First-principles data

compound; symmetry; system; theory; remark; result; measured
PbTe; -; sheet; HSE06@PBE; -; calculated smallest valence-to-conduction band gap at the same k-point 1.519 eV; -
SiGe; Imm2; -; PBEsol; -; "ρ 3.932 g/cc; mean nearest-neighbor separation 2.391 Å; lattice constant a 3.923 Å; b-axis lattice constant 3.925 Å; unit cell dimension c 27.63 Å; mean Ge-site bond distance (CN = 4) 2.407 Å"; -
CaAl2ZrO6; P4/mmm; -; r2SCAN; -; electron band mass 0.64 m_e; -
monoclinic NbTaO5; Cm, no. 8; -; PBEsol; -; "lattice constant a 12.94 Å; b-axis lattice constant 3.834 Å; unit cell dimension c 3.904 Å; ρ 6.066 g/cc; mean nearest-neighbor separation 1.883 Å; conventional-cell β 90.50 °"; -
GaInSe2; -; nanosheet, -1% uniaxial strain along a shortest lattice vector; GLLB-SC; -; calculated bandgap energy 2.82 eV; -
orthorhombic Cd2SeSO8; Amm2, no. 38; -0.8% biaxial strain in the (001) plane; PBE; -; "hole eff. mass (directional harmonic avg.) 1.691 m_e; E_strain 0.847 meV atom⁻¹; direction-averaged in-plane stress σip (positive for tension) -0.962 GPa"; -
trigonal AlGaInN3; P3m1, no. 156; -; PBEsol; -; θD from elastic constants 546.8 K; -
tetragonal PbZrSr2O6; I4/m, no. 87; -; PBEsol; -; electron band mass 0.39 m_e; -
monoclinic ZnMgSi2N4; Pc, no. 7; +1.8% shear strain between [010] and [001]; PW91; doubtful: it includes the strain energy of another functional's geometry; E_strain 1.207 meV atom⁻¹; -
tetragonal HfTi2PbO6; P4/mmm, no. 123; -; PBE; -; ΔHf -2.32 eV per atom; -
orthorhombic GeSn8C; Imm2, no. 44; -; MACE-MPA-0 (machine-learned potential); without LO-TO splitting; maximum zone-center phonon frequency (no LO-TO splitting) 364 1/cm; -
hexagonal diamond silicon; P6_3/mmc, no. 194; -0.5% biaxial strain in the (10-10) plane; HSE06@PBE; -; calculated bandgap energy 0.92 eV; unstrained Si (4-layer polytype, P63/mmc): band gap 1.2 eV (optical transmission)